Computed values

| Formula | Symmetry | Method | Result | observed |
|---|---|---|---|---|
| TaW3S3Se5 | P1 | r2SCAN+rVV10 | electronic density of states near the Fermi level (within about 0.4 eV) 0.283 states/eV per atom | - |
| intermetallic Pd3Pt3AlIn | C2/m | optB86b-vdW | electronic density of states near the Fermi level (within about 0.4 eV) 0.747 states/eV per atom | - |
| 3R-NbS2 | R3m | optPBE-vdW | electronic density of states near the Fermi level (within about 0.4 eV) 0.728 states/eV per atom | - |
| tetragonal Heusler Rh2CoSb | - | DFT (r2SCAN) | electronic density of states near the Fermi level (within about 0.4 eV) 0.357 states/eV per atom; electron spin polarization in an energy window around EF -5.41 %; highest spin magnetic moment among all atomic sites 1.978 μB | ordered moment 2.24 μB (tetragonal D022 Heusler, single crystal, for Co, 10 K, single-crystal neutron diffraction) |